Computed values

La2NiTiO6 (P4/mmm), at 6 GPa by PBE → total magnetic moment per atom 0.1 μB/atom
BaMnSb2 (I4/mmm), +0.75% uniaxial strain along [110] by AM05 → total magnetic moment per atom 0.0 μB/atom
chromium niobate (Cmmm), spins alternating (110) planes by PBEsol+U → total magnetic moment per atom 0.0 μB/atom
Fe4CoPt2Ni (Cm) by r2SCAN → total magnetic moment per atom 1.8 μB/atom
CrTiCN (Cm), +0.75% biaxial strain in the (001) plane by PBEsol → total magnetic moment per atom 0.0 μB/atom
MoHfO4 (Cmmm), at 8 GPa by PW91 → total magnetic moment per atom 0.3 μB/atom
CoFe (Cmm2), +1.5% biaxial strain in the (010) plane by WC → total magnetic moment per atom 2.2 μB/atom [measured: unstrained Fe0.5Co0.5 (Pm-3m): saturation moment per atom 2.42 μB (magnetization)]
TaNb2TiCo8 (P3m1), +1% uniaxial strain along [0001] by PBE → total magnetic moment per atom 0.3 μB/atom
Lu3Cr2Si3 (Cmcm) by PBE → total magnetic moment per atom 0.5 μB/atom
Fe2SbCl, sheet by PBE → total magnetic moment per atom 1.3 μB/atom
cobalt aluminide (R-3m) by LAK → total magnetic moment per atom 0.7 μB/atom
B2 HfCo (Pm-3m), at 12 GPa by LDA (remark: not the ground state; doubtful) → total magnetic moment per atom 0.0 μB/atom
NiAs-type CrTe (P63/mmc), -2% biaxial strain in the (0001) plane by r2SCAN → total magnetic moment per atom 1.9 μB/atom [measured: unstrained CrTe (P63/mmc): saturation moment per atom 1.2 μB (extrapolated to 0 K)]
BaCoWSnO6 (F-43m) by PBEsol → total magnetic moment per atom 0.3 μB/atom
VAsBr (P3m1), +2% uniaxial strain along [1-100] by PBE+D3(BJ) → total magnetic moment per atom 0.3 μB/atom
ScVS2Se2 (P3m1) by PBE+D3(BJ) → total magnetic moment per atom 0.1 μB/atom
PdNiAg2 (Pmmm), spins alternating (001) planes by PBEsol → total magnetic moment per atom 0.0 μB/atom
full-Heusler CrMn2Al by PBEsol (remark: doubtful) → total magnetic moment per atom 0.3 μB/atom
FeZn (Pm-3m) by r2SCAN → total magnetic moment per atom 1.4 μB/atom
filled skutterudite LaFe4Sb12 by TPSS → total magnetic moment per atom 0.1 μB/atom
TiBiFe2O6 (R3) by r2SCAN → total magnetic moment per atom 0.0 μB/atom
Mn2Co4GeSb (R-3m), -2% biaxial strain in the (0001) plane by LDA → total magnetic moment per atom 1.2 μB/atom
Hf3VS8 (P-3m1), +1% biaxial strain in the (0001) plane by HSE03 → total magnetic moment per atom 0.1 μB/atom
wolframite nickel tungstate, +1% uniaxial strain along [100] by PBEsol (remark: not the ground state) → total magnetic moment per atom 0.3 μB/atom